Benchmark for orthorhombic perovskite SrZrO3 (Pnma)

### Poisson's ratio
| source | value | notes |
|---|---|---|
| rigid-ion Morse (force field) | 0.263 | calculated |
| MACE-MPA-0 (machine-learned potential) | 0.268 | calculated |
| r2SCAN meta-GGA | 0.26 | calculated |
| DFT (PBEsol) | 0.268 | calculated |
| lab | 0.25 | - |

### Formation energy
| source | value | notes |
|---|---|---|
| BEEF-vdW | -3.349 eV/atom | calculated |
| revTPSS | -3.343 eV/atom | calculated |
| HSE06 hybrid DFT | -3.419 eV/atom | calculated |
| DFT-LDA | -3.659 eV/atom | calculated |
| PBE0 | -3.442 eV/atom | calculated |
| B3LYP | -3.612 eV/atom | calculated |
| r²SCAN+D4 | -3.64 eV/atom | calculated |
| SevenNet-l3i5 (machine-learned potential) | -3.245 eV/atom | calculated |
| r²SCAN+D3 | -3.64 eV/atom | calculated |
| DFT (PBE) | -3.32 eV/atom | calculated |
| DFT (PBEsol) | -3.404 eV/atom | calculated |
| MACE-MPA-0+D3(BJ) (machine-learned potential) | -3.495 eV/atom | calculated |
| r2SCAN meta-GGA | -3.592 eV/atom | calculated |
| HSEsol | -3.511 eV/atom | calculated |
| lab | -422.6 kcal/mol, or -3.665 eV/atom | formation enthalpy, 298 K |
| lab | -1767.3 kJ/mol, or -3.6634 eV/atom | formation enthalpy, 298 K |
| lab | -1778.2 kJ/mol, or -3.686 eV/atom | formation enthalpy, 298 K |

### Thermal expansion at 300 K
| source | value | notes |
|---|---|---|
| r2SCAN meta-GGA | 8.2 10⁻⁶/K | calculated |
| r²SCAN, quasi-harmonic to first order | 8 10⁻⁶/K | calculated |
| lab | 10.9 10⁻⁶/K | mean value |
| lab | 9.6 10⁻⁶/K | mean |
| lab | 9.69 10⁻⁶/K | mean coefficient, undoped, dilatometry |
| lab | 8.77 10⁻⁶/K | 295 K, compiled room-temperature measurements |